Calculated properties

Crystal, Symmetry, System, Method, Remark, Result, observed
Cu2CdGeTe4, I-42m, "Ca substituting for Cu, 1 in 8", r2SCAN, -, lattice parameter a 6.265 Å; c lattice constant 12.22 Å; mean dopant–neighbour distance over the 4 closest atoms 2.980 Å; change in average atomic volume 4.575 %, -
Th3P4-type Hf3N4, -, "Zn(Hf), x_Zn = 8.33%", PBEsol, -, calculated width of the largest electronic gap close to E_F 1.297 eV; calculated HOMO-LUMO energy gap ΔE_HL 0.000 eV, "undoped Hf3N4 (cubic (c-Hf3N4), I-43d): band gap 1.8 eV"
Ir4SeO7, P1, well-separated dopants, r²SCAN-L, -, DOS within ~0.4 eV of E_F 0.521 states/eV per atom, -
Mo5Ag (100) surface, C2/m, 7.7 Å thick layer, HSE06, -, DOS within ~0.2 eV of E_F 0.532 states/eV per atom, -
Sr4Ca3 (110) surface, I4/mmm, 9.7 Å thick layer, PBEsol, -, E_vac − E_F 2.62 eV, -
ScOsGe (10-10) surface, P-62m, 6.0 Å thick layer, r2SCAN, -, DOS within ~0.2 eV of E_F 0.817 states/eV per atom, -
InGeTe2 (11-20) surface, R-3m, 8.5 Å thick layer, r2SCAN, -, DOS within ~0.2 eV of E_F 0.219 states/eV per atom, -
Sc3Rh2PdGa3, P31m, "neutral Pd(Sc), 27-atom host supercell", r2SCAN, -, mean radial shift ⟨Δr⟩ of the defect's first neighbours (negative if inward) -0.071 Å; largest atomic shift in the host crystal 0.491 Å, -
La2AgP2O (110) surface, C2/m, 8.0 Å thick layer, HISS+SOC, doubtful: it includes the strain energy of another functional's geometry, surface energy per unit area 1.09 J m⁻², -
Ni3InSnSe2, R-3m, -, optPBE-vdW, -, DOS within ~0.4 eV of E_F 0.589 states/eV per atom, -
alpha-FeSi2, -, -, OFR2, -, DOS within ~0.4 eV of E_F 0.405 states/eV per atom, -
Pd2AuZn, P4/mmm, -, r2SCAN, -, lattice parameter a 2.948 Å; c lattice constant 6.930 Å, -
Ta3NbCo8, P3m1, -, PBEsol, -, lattice parameter a 4.700 Å; c lattice constant 7.662 Å, -
InGaAl2N4, I-4, "neutral In(Ga), 32-atom host supercell", mBJ, -, calculated width of the largest electronic gap close to E_F 3.023 eV; calculated HOMO-LUMO energy gap ΔE_HL 3.023 eV, -
Cs2Rh2NiS4, Fmmm, -, PBEsol, -, volume per atom 24.6 Å³ per atom, -
ordered In0.5Ga0.5S (010) surface, C2/c, 11.9 Å thick layer, HSE06, -, ionization energy 6.00 eV, -
Au8InSn2 (100) surface, C2/m, 22.1 Å thick layer, LDA, -, E_vac − E_F 4.63 eV, -
Ba2AuN, R-3m, "(11-20) surface, 18.0 Å film", r²SCAN+D4, -, electron affinity χ 1.79 eV, -
B1 InAs, -, "Au(In), substituted fraction x = 1/27", optB88-vdW, doubtful, DOS within ~0.4 eV of E_F 0.476 states/eV per atom, -
DyNi2P2, I4/mmm, "(100) surface, 3.8 Å film", PBEsol, -, calculated energy band gap 0.00 eV, -
cubic double perovskite Sr2AlNbO6, -, "Ta(Sr), substituted fraction x = 1/8", r2SCAN, -, net spin magnetization integrated over the cell 1 Bohr magnetons; largest on-site spin moment 0.409 Bohr magnetons, -
Ba2InTaO6, Fm-3m, "Sc substituting for Ba, 1 in 8", WC, doubtful: it includes the strain energy of another functional's geometry, ΔE_sub 2.80 eV, -
Ca2V2O7 (110) surface, C2/m, 16.7 Å thick layer, HSE06, -, surface energy per unit area 0.51 J m⁻², -
Ca4Bi4O8I3Br, Cm, -, r²SCAN50, -, calculated energy band gap 6.48 eV, -
BaAl2Ti2O8, P-3, "neutral Va(O) (3-fold site), supercell size: 26 atoms, reference: pure elements", HSE06, doubtful: it includes the strain energy of another functional's geometry, formation energy 6.22 eV, -
BaAg2Te2, Pnma, -, mBEEF, doubtful: it includes the strain energy of another functional's geometry, heat of formation -0.93 eV per atom, -
BaCuSe2, -, "(001) film, about 9 Å thick (on the ordered crystal's own axes), with S for the outermost Se", HISS, -, DOS within ~0.2 eV of E_F 0.164 states/eV per atom, -
Hf2CoN2 (001) surface, I4/mmm, 5.8 Å thick layer, HSE06, -, calculated energy band gap 0.00 eV, -
Ti3VTe6, R-3, "Zr(Ti) (6-fold site), substituted fraction x = 1/12", PBEsol, -, lattice parameter a 6.591 Å; c lattice constant 18.84 Å; mean dopant–neighbour distance over the 6 closest atoms 2.829 Å; change in average atomic volume 1.082 %, -
TaS2, -, "As(S) in a sheet, substituted fraction x = 1/24", HISS, "doubtful: the cells may differ in a second way, such as a distortion that only some of them made, so their differences needn't come from the stated change", DOS within ~0.4 eV of E_F 0.211 states/eV per atom, -
MnBi2GeS6, R3, "Sb(Bi) (site 1 of 2), substituted fraction x = 1/6", r2SCAN, not the ground state, calculated width of the largest electronic gap close to E_F 0.609 eV, -
UPTe, I4/mmm, -, PBEsol, -, volume per atom 22.2 Å³ per atom, volume 23.85 Å³/atom (diffraction)